As measured, unstrained AlCu (C2/m) has a volume of 14.03 Å³/atom (diffraction). When eta2-AlCu [#12] (biaxially strained by +2.25% in the (001) plane) is calculated with EAM (force field), the cell volume per atom is 14 Å³/atom.
We ran PET-OMat-S (machine-learned potential) on Li2Ni3As [R-3m] and found that its cell volume per atom is 13 Å³/atom.